Calculated properties

* monoclinic Ga2S3 in Cc: vdW-DF2 (remark: without LO-TO splitting) highest zone-center phonon frequency 350 cm⁻¹ [lab value: highest zone-centre phonon = 411 cm⁻¹ (powder, infrared spectroscopy)]
* tetragonal BiOCl in P4/nmm: HSEsol (remark: without LO-TO splitting) highest zone-center phonon frequency 504 cm⁻¹
* spinel zinc gallate: vdW-DF2 (remark: without LO-TO splitting) highest zone-center phonon frequency 629 cm⁻¹ [lab value: highest zone-centre phonon = 714 cm⁻¹ (Raman)]
* cubic calcium fluoride: HSEsol (remark: without LO-TO splitting) highest zone-center phonon frequency 329 cm⁻¹ [lab value: highest zone-centre phonon = 320 cm⁻¹ (fluorite, Raman spectroscopy)]
* AlTa₄C₃ MAX phase: revPBE+D3 (remark: without LO-TO splitting) highest zone-center phonon frequency 701 cm⁻¹ [lab value: highest zone-centre phonon = 685 cm⁻¹ (α, highest Raman-active mode, E1g, Raman spectroscopy)]
* rocksalt rubidium iodide: HSE06+D3 (remark: without LO-TO splitting) highest zone-center phonon frequency 85 cm⁻¹ [lab value: RbI (Fm-3m): highest zone-centre phonon = 76 cm⁻¹ (film, far-infrared transmission)]
* wulfenite (lead molybdate): r2SCAN+D4 (remark: without LO-TO splitting) highest zone-center phonon frequency 887 cm⁻¹ [lab value: highest zone-centre phonon = 876 cm⁻¹ (tetragonal wulfenite, powder, Raman spectroscopy)]
* cubic SrTiO3 in Pm-3m: PET-OMAD, harmonic, on a structure that the potential relaxed and DFT didn't (remark: without LO-TO splitting) highest zone-center phonon frequency 520 cm⁻¹ [lab value: highest zone-centre phonon = 544 cm⁻¹ (cubic perovskite, single crystal, 300 K, infrared ellipsometry)]